Experiment gives C (Fd-3m) a highest zone-centre phonon of 1332 cm⁻¹ (diamond, single crystal, T2g, Raman). When C [Fd-3m] is calculated with DFT (LDA) (remark: without LO-TO splitting), the top zone-centre optical mode is 1323 cm-1.

We ran DFT (r2SCAN) on delafossite CoPdO2 and found that its crystal cohesive energy is 4.70 eV atom⁻¹.

Experiment gives LaN (Fm-3m) a formation enthalpy of -72 kcal/mol (298 K). When B1 LaN is calculated with r2SCAN0, the E_form is -1.57 eV atom⁻¹.

We ran DD-r2SCANH on CaV2O6 [C2/m] (on the r2SCAN structure) and found that its calculated smallest direct band-gap energy E_g,dir is 5.74 eV.

As measured, MoSe2 (P63/mmc) has a = 3.289, c = 12.92 Å (2H, powder X-ray diffraction). When 2H-MoSe2 is calculated with MS2, the a-axis length is 3.285 Å and the lattice parameter c is 13.903 Å.

When cubic Sc2O3 [Ia-3] is calculated with optB88-vdW, the elastic stiffness constant C33 is 273 GPa, the elastic stiffness constant C44 is 87.5 GPa and the elastic stiffness constant C66 is 87.5 GPa.

We ran r2SCAN+D3 on marcasite FeTe2 [Pnnm] and found that its spin magnetic moment μ_S on the iron atom is 0.00 μ_B.

Experiment gives Zn2Te3O8 (C2/c) a volume of 14.82 Å³/atom (diffraction). We ran BLYP on zincospiroffite (Zn2Te3O8) (remark: it relaxed far from the starting structure) and found that its cell volume per atom is 18.1 A^3/atom.

Experiment gives CsBr (Pm-3m) a formation enthalpy of -2.1 eV/atom (298 K). When CsCl-type CsBr [Pm-3m] is calculated with BEEF-vdW, the E_form is -1.86 eV atom⁻¹.

As measured, PbFeO(BO3) (Pnma) has a = 7.009, b = 5.941, c = 8.334 Å (X-ray diffraction, on the paper's own axes). We ran optB88-vdW on PbFeO(BO3) [Pnma] and found that its a-axis length is 6.591 Å, its b is 5.952 Å and its lattice parameter c is 8.819 Å.

We ran r2SCAN+rVV10 on chalcopyrite-type ZnSiP2 and found that its elastic stiffness constant C33 is 150 GPa, its elastic stiffness constant C44 is 77.8 GPa and its elastic stiffness constant C66 is 75.5 GPa.

When (NH4)6Sb4(SO4)3F12 [P3] is calculated with RPBE (remark: it relaxed far from the starting structure), the E_form is -1.13 eV atom⁻¹.